DFT results

With AM05, we obtain for BaPBiO₆ [P312, #149] a volume of 15 Å³/atom. Calculations on K₂CaCdSb₂ [P4̄m2, #115] with LDA yield a volume of 32 Å³/atom. Calculations on ScAg₂Ga₂ [I4/mmm, #139] with HSE yield a volume of 19 Å³/atom. Calculations on PbCdSn₂Se₄ [C2/m, #12] ((010) plane strained biaxially by +3%) with GGA-PBEsol yield a volume of 27 Å³/atom. Calculations on InGa₂AlSb₄ [Amm2, #38] with HSE yield a volume of 31 Å³/atom. Calculations on Ba₂TaSnO₆ [P4/mmm, #123] (pressure: 16 GPa) with r²SCAN-L yield a volume of 13 Å³/atom. With GGA-PBEsol, we obtain for ThSi2-type YSi₂ [I4₁/amd, #141] ((001) plane strained biaxially by +0.5%) a volume of 19 Å³/atom. In experiments on unstrained YSi2 (P6/mmm), the volume is 17.53 Å³/atom (diffraction). Calculations on LaRh₂SiAs [I4mm, #107] with AM05 yield a volume of 17 Å³/atom. With HSE, we obtain for Y₃Ag₂Al [P4/mmm, #123] a volume of 24 Å³/atom. With LAK, we obtain for Mg₂ScSn [P4/mmm, #123] (pressure: 2 GPa) a volume of 21 Å³/atom. With LDA, we obtain for SiC [Imm2, #44] a volume of 11 Å³/atom. In experiments on SiC (R3m), the volume is 10.34 Å³/atom (diffraction). Calculations on MoCo₃ [Pm3̄m, #221] with OFR2 yield a volume of 11 Å³/atom. Experiment gives MoCo3 (P63/mmc) a volume of 11.69 Å³/atom (diffraction). With HISS, we obtain for γ-Mg₂GeO₄ (ε_[001] = +3%, uniaxial) a volume of 10 Å³/atom. Measurements on unstrained Mg2GeO4 (Fd-3m) find a volume of 10.01 Å³/atom (diffraction). With vdW-DF3-opt1, we obtain for NaBiTi2O6 [P4mm] a volume of 12 Å³/atom. Calculations on ZrNiCuSi₂ [I4̄m2, #119] (ε_[100] = +2.4%, uniaxial) with GGA-PBEsol yield a volume of 14 Å³/atom. Calculations on Hf₃Ru₂Pd [P4/mmm, #123] with r²SCAN yield a volume of 17 Å³/atom.